With r2SCAN, we obtain for CHfTi$_{7}$ (P3m1, No. 156) a volume of 16.7 Å³ per atom.
With HSE06+D3, we obtain for Sc2OCl (P-3m1) a volume of 15.8 Å³ per atom.
Calculations on Au$_{2}$CuHf$_{3}$In$_{3}$ (I$\bar{4}$m2, No. 119) with r2SCAN yield a volume of 21.3 Å³ per atom.
With r2SCAN+U, we obtain for BaGdMo$_{2}$O$_{6}$ (P$\bar{1}$, No. 2) a volume of 13.2 Å³ per atom.
Calculations on molybdenum mononitride (MoN) (P$\bar{6}$m2, No. 187) (no spin) with r2SCAN yield a volume of 10.0 Å³ per atom. When MoN (P63mc) is measured, the volume is 10.01 Å³/atom (diffraction).
Calculations on enargite-type copper selenophosphate with r2SCAN yield a volume of 20.4 Å³ per atom. In the lab, it shows a volume of 20.45 Å³/atom (diffraction).
Calculations on NaO$_{2}$Ru (P$\bar{1}$, No. 2) (no spin) with r2SCAN+rVV10 yield a volume of 10.5 Å³ per atom. When NaO2Ru (R-3m) is measured, the volume is 10.84 Å³/atom (diffraction).
Calculations on CuP$_{3}$Si$_{2}$ (Cmc2$_{1}$, No. 36) with r2SCAN yield a volume of 17.8 Å³ per atom.
With r2SCAN, we obtain for AlF$_{6}$LiNa$_{2}$ (Fm$\bar{3}$m, No. 225) a volume of 10.5 Å³ per atom. In experiments on AlF6LiNa2 (P21/c), the volume is 10.65 Å³/atom (diffraction).
With r2SCAN+U, we obtain for cubic spinel zinc indate a volume of 12.7 Å³ per atom.
With r2SCAN, we obtain for Cl$_{7}$KMo$_{2}$ (C2, No. 5) a volume of 25.0 Å³ per atom.
Calculations on InLiSe$_{6}$Si$_{2}$ (I$\bar{4}$2d, No. 122) with r2SCAN+rVV10 yield a volume of 25.2 Å³ per atom.